1. pyrite ferrous disulfide: LDA V/N 12.3 Å³/atom; vs experimental value: volume = 13.25 Å³/atom (295 K, diffraction)
2. monoclinic InSe in C2/m, sheet, 1 layer: r²SCAN+D3(BJ) electron affinity χ 3.59 eV; vs experimental value: InSe (layered, R3m): electron affinity = 4.45 eV (few layers)
3. SrCaPBr in P4/mmm, (110) surface, 6.1 Å film: HSE06 calculated band-gap energy 1.73 eV
4. Zn4HfSiO8 in I-4, neutral Si interstitial, 28-atom cell, from the pure elements: PBEsol ΔE_f 2.21 eV
5. (100) Al₂Cu surface in C2/m, no. 12, 13.4 Å slab: PBE density of states N(E) averaged over approximately E_F ± 0.2 eV 0.362 states/eV per atom
6. (112̄0) delafossite PdCoO₂ surface in R3̄m, no. 166, 4.2 Å slab: PBE density of states N(E) averaged over approximately E_F ± 0.2 eV 0.881 states/eV per atom
7. CoAl₃ in Pm3̄m, no. 221: PBE (remark: doubtful: it includes the strain energy of another functional's geometry) ΔE_f -0.21 eV atom⁻¹; vs experimental value: CoAl3 (phase not stated): formation enthalpy = -36.4 kcal/mol (298 K)
8. TaWS2Te2 in Cm, sheet, 1 layer: r²SCAN+rVV10 density of states N(E) averaged over approximately E_F ± 0.2 eV 0.546 states/eV per atom
9. β-Ga2O3 in C2/m: PET-OMAD-S (machine-learned potential) V/N 10.6 Å³/atom; vs experimental value: volume = 10.44 Å³/atom (273 K, diffraction)
10. TaMoN₂ in P3̄m1, no. 164, C at the N position (CN), dopant: C, 25%: PBEsol density of states N(E) averaged over approximately E_F ± 0.4 eV 0.314 states/eV per atom
11. TiO2 in Fd-3m, F substituting for O, 6.25% F: PBE (remark: doubtful) total magnetization of the cell 0.407 μB, maximum atom-resolved spin moment 0.063 μB
12. HfGe₂Si₃N₈ in C2, no. 5, neutral Si-site vacancy (VSi) (site 1 of 2), 28-atom supercell, elemental reference states: r2SCAN (remark: doubtful) ΔE_f 6.88 eV
13. MnFePdSi in F4̄3m, no. 216, Pt at the Pd position (PtPd), dopant: Pt, 25%: WC density of states N(E) averaged over approximately E_F ± 0.4 eV 0.447 states/eV per atom, near-E_F spin polarization 47.85 %, total magnetization of the cell 19.88 μB, maximum atom-resolved spin moment 3.270 μB
14. α-cristobalite-like carbon dioxide in P4₁2₁2, no. 92: PBEsol ΔE_f -0.97 eV atom⁻¹
15. NiFe in P2/m, (001) surface, 14.4 Å film: PBE surface formation energy 1.98 J/m²
16. TaNbVN₃ in Amm2, no. 38: TPSS (remark: doubtful: it includes the strain energy of another functional's geometry) ΔE_f -1.17 eV atom⁻¹